Simulation summary

BiP4TaO10 [Pc] | HSE06@PBE | calculated lowest direct bandgap: 2.588 eV
Hf2S3Se [Imm2] | optB88-vdW (remark: doubtful: the gap is so narrow that the bands may be crossed or inverted) | calculated lowest direct bandgap: 0.373 eV
InGa3Te2Se2 [P3m1] | PBE+D3(BJ) | calculated lowest direct bandgap: 0.375 eV
ZnIn2SiO6 [I4/m] | r²SCAN+D3(BJ) | calculated lowest direct bandgap: 1.391 eV
SiGe [Ama2] | DFT-LDA | calculated lowest direct bandgap: 0.296 eV
argutite (germanium oxide), +1% (100) biaxial strain | HSE06 hybrid DFT | calculated lowest direct bandgap: 3.470 eV [observed: unstrained GeO2 (rutile, P42/mnm): band gap = 4.68 eV]
table salt (NaCl) | DFT (PBEsol) | calculated lowest direct bandgap: 5.021 eV [observed: band gap = 8.4 eV (rocksalt, 80 K, direct, Γ15(3/2)-Γ1 interband threshold, optical absorption)]
tetragonal perovskite lead titanium oxide, +1% (001) biaxial strain | DFT (PBEsol) | calculated lowest direct bandgap: 1.983 eV
aluminium arsenide (AlAs) | HSE06@PBE | calculated lowest direct bandgap: 2.938 eV [observed: smallest direct gap = 3.03 eV (zincblende, 300 K, excitonic gap, photoluminescence)]
Sr2ZrTiO6 [P4/mmm], under 10 GPa pressure | DFT (PBE) | calculated lowest direct bandgap: 2.558 eV
tetragonal zirconium oxide, -0.5% [001] uniaxial strain | PW91 | calculated lowest direct bandgap: 3.974 eV [observed: ZrO2 (tetragonal, P42/nmc): smallest direct gap = 5.87 eV (film, nanostructure, 5 nm layers in Al2O3 nanolaminate, Al2O3 absorption subtracted, optical transmission and reflection)]
Bi2TaSbO8 [Cm], -0.75% (010) biaxial strain | DFT (PBEsol) | calculated lowest direct bandgap: 3.005 eV
Cu2GaInSe4 [I-4] | HSEsol | calculated lowest direct bandgap: 0.968 eV
Al5InN6 [P31m], +3% (0001) biaxial strain | r²SCAN+D3(BJ)-ATM | calculated lowest direct bandgap: 3.161 eV
Na2CO3 [C2/m], +2.4% biaxial strain in the (001) plane, other dimensions held | DFT (PBEsol) | calculated lowest direct bandgap: 3.612 eV
lead metastannate (PbSnO3) [Amm2] | HSE06 hybrid DFT | calculated lowest direct bandgap: 3.542 eV [observed: PbSnO3 (Fd-3m): band gap = 2.8 eV (powder, UV-vis diffuse reflectance)]